{"formula": "C4H8B8N2", "sg": "C2/c", "xc": "r²SCAN+rVV10", "electron mass (along b) [m_e]": 3.1, "electron mass (along c) [m_e]": 7.2, "electron mass (normal to the bc plane) [m_e]": 23}
{"formula": "CrO5Pa", "sg": "C2", "xc": "r2SCAN", "electron mass (along b) [m_e]": 3.4, "electron mass (along a) [m_e]": 3.7}
{"formula": "K2NF7", "sg": "P-1", "xc": "r2SCAN", "electron mass (at 4° from the normal to the ac plane) [m_e]": 41}
{"formula": "Cu3FeNa4O8", "sg": "R-3m", "xc": "r²SCAN+U", "electron mass (in the ab plane) [m_e]": 1.0}
{"formula": "YMnTeO6", "sg": "C2/c", "xc": "r²SCAN+U", "electron mass (along b) [m_e]": 7.5, "electron mass (at 18° from [101]) [m_e]": 25}
{"formula": "TiNF", "sg": "Pmmn", "xc": "r²SCAN+rVV10", "electron mass (along b) [m_e]": 0.48, "electron mass (along a) [m_e]": 0.54}
{"formula": "wurtzite InSb", "sg": "P63mc", "xc": "r²SCAN+rVV10", "electron mass (in the ab plane) [m_e]": 0.018, "electron mass (along c) [m_e]": 0.022, "expt.": "InSb (F-43m): electron mass 0.014 m_e (298 K); InSb (zinc blende, F-43m): electron mass 0.013 m_e (microwave cyclotron resonance)"}
{"formula": "GaO6SbTi", "sg": "P4_2nm", "xc": "r2SCAN", "electron mass (in the ab plane) [m_e]": 1.9, "electron mass (along c) [m_e]": 0.61}
{"formula": "C7H6ClNO5", "sg": "P-1", "xc": "r²SCAN+rVV10", "electron mass (at 12° from [10−1]) [m_e]": 4.6, "electron mass (at 17° from [111]) [m_e]": 8.1, "electron mass (at 18° from b) [m_e]": 11}
{"formula": "CaNa2Se4U", "sg": "P2/m", "xc": "r²SCAN+rVV10", "electron mass (along a) [m_e]": 1.9, "electron mass (along b) [m_e]": 2.1}
{"formula": "Ge2S3", "sg": "Pnma", "xc": "r²SCAN+rVV10", "electron mass (along b) [m_e]": 0.41, "electron mass (along c) [m_e]": 0.76, "electron mass (along a) [m_e]": 1.2}
{"formula": "C8H24Cl2N4", "sg": "P2_1/c", "xc": "r²SCAN+rVV10", "electron mass (at 13° from [101]) [m_e]": 1.0, "electron mass (at 23° from [10−1]) [m_e]": 1.5, "electron mass (along b) [m_e]": 3.0}
{"formula": "C28H24Cu2N6O12", "sg": "P-1", "xc": "r²SCAN+rVV10", "electron mass (along c) [m_e]": 43}
{"formula": "Br6InMgSc", "sg": "P312", "xc": "r²SCAN+rVV10", "electron mass (in the ab plane) [m_e]": 5.5, "electron mass (along c) [m_e]": 3.1}
{"formula": "Al3Ba3N5", "sg": "P-1", "xc": "r2SCAN", "electron mass (at 5° from [011]) [m_e]": 0.74, "electron mass (at 9° from [1−11]) [m_e]": 1.5, "electron mass (at 21° from [110]) [m_e]": 3.8}
{"formula": "Rh3S2SnTl", "sg": "R-3m", "xc": "r2SCAN", "electron mass (in the ab plane) [m_e]": 1.1, "electron mass (along c) [m_e]": 0.75}